MoPt₂Si₃ (Pmc2₁, #26) / optPBE-vdW / electronic DOS in a window of about ±0.4 eV centered on the Fermi energy 0.217 states/eV per atom
MnPd₁₄Ag (P4/mmm, #123), neutral Ag-on-Pd antisite defect (site 2 of 5), supercell of 32 atoms / r²SCAN / mean radial displacement of the defect's first coordination shell (positive outward) 0.015 Å / maximum host-atom displacement 0.027 Å
YbNi4P2 (P42/mnm) / r²SCAN (remark: doubtful) / electronic DOS in a window of about ±0.4 eV centered on the Fermi energy 1.746 states/eV per atom
ZrTi6N7 (R-3m), F substituting for N (site 1 of 4), 14.3% F / SOGGA / electronic DOS in a window of about ±0.4 eV centered on the Fermi energy 0.477 states/eV per atom
BaMnCoP2 (I-4m2), (100) surface, 5.7 Å film / GGA-PBEsol / net spin moment 0.51 μB/atom
Fe₂Co₅RuGa₈ (I4/mmm, #139) / BEEF-vdW (remark: doubtful: it includes the strain energy of another functional's geometry) / formation energy -0.19 eV atom⁻¹
TiSi₂ (P3₂12, #153), Mg replacing Ti, 1 out of 9 / BEEF-vdW / electronic DOS in a window of about ±0.4 eV centered on the Fermi energy 0.419 states/eV per atom
MgY₂Au(110) surface (P4/mmm, #123), 12.9 Å slab / HISS+SOC / theoretical electronic band gap 0.00 eV
Ga₄BAs₅ (R3m, #160), neutral vacant As site (site 3 of 5), 70-atom cell, μ_i = μ_i(pure element) / r²SCAN+D4 (remark: doubtful: it includes the strain energy of another functional's geometry) / formation energy E_f 3.53 eV
VWAs8 (C2) / LDA / electronic DOS in a window of about ±0.4 eV centered on the Fermi energy 0.351 states/eV per atom
Ta₂Nb₂Mn(101) surface (I4/mmm, #139), 12.4 Å slab / r²SCAN / mean NN distance 2.646 Å / film thickness (nucleus to nucleus) 11.38 Å / minimum atomic pair distance r_min 2.391 Å
Fe₄IrCoGe₂ (P-4m2, #115) / GGA-PBEsol / electronic DOS in a window of about ±0.4 eV centered on the Fermi energy 0.656 states/eV per atom / spin polarization around the Fermi energy -18.54 % / maximum spin magnetic moment on a single atom 2.732 μ_B
YRu₄P₂ (P4₂/mnm, #136), Fe replacing Ru, 1 out of 16 / r²SCAN / electronic DOS in a window of about ±0.4 eV centered on the Fermi energy 0.700 states/eV per atom / spin polarization around the Fermi energy 0.22 % / total magnetic moment per cell 3.713 μ_B / maximum spin magnetic moment on a single atom 2.875 μ_B
TlSbSe₂ (P1, #1), S replacing Se (site 2 of 4), 1 out of 24 / MACE-MPA-0 (machine-learned potential) / substitution energy E_sub 0.10 eV
Ac₂CoCuO₆ (C2/m, #12) / GGA-PBEsol / a-axis lattice constant 9.495 Å / cell parameter along the b axis 5.482 Å / unit-cell edge length c 5.481 Å
LaSe₂ (P2₁/c, #14), Te replacing Se (next to 1 Se), 1 out of 16 / HSE06 / theoretical maximum gap around the Fermi energy 0.556 eV / theoretical highest occupied to lowest unoccupied eigenvalue gap 0.556 eV; vs observed: LaSe2 (P21/c): band gap 1.06 eV (film, optical transmission)
TiV₂(110) surface (I4/mmm, #139), 10.7 Å slab / HSE06 / theoretical electronic band gap 0.00 eV
FeRh₂Al₃(101) surface (P4/mmm, #123), 8.3 Å slab / WC / E_vac − E_F 4.01 eV
MgYAl₄(100) surface (Immm, #71), 8.9 Å slab / HSE06 / electronic DOS in a window of about ±0.2 eV centered on the Fermi energy 0.436 states/eV per atom
Ga2TeS (Cm), neutral Ga vacancy (site 1 of 6), 36-atom cell / HSE06+D3(BJ) / theoretical maximum gap around the Fermi energy 1.855 eV / theoretical highest occupied to lowest unoccupied eigenvalue gap 0.000 eV
BaLa₂ZnS₅ (I4/mcm, #140), Ce replacing La, 1 out of 8 / GGA-PBEsol / total magnetic moment per cell 0.951 μ_B / maximum spin magnetic moment on a single atom 0.857 μ_B
Zr₄Nb₄Ni (I4/mmm, #139) / r²SCAN / electronic DOS in a window of about ±0.4 eV centered on the Fermi energy 1.221 states/eV per atom
Ag₃Ga₂(10-11) surface (R-3, #148), 12.0 Å slab / LDA / E_vac − E_F 4.54 eV
UPt(001) surface (Cmcm, #63), 9.9 Å slab / PBEsol+SOC / net spin moment 0.52 μB/atom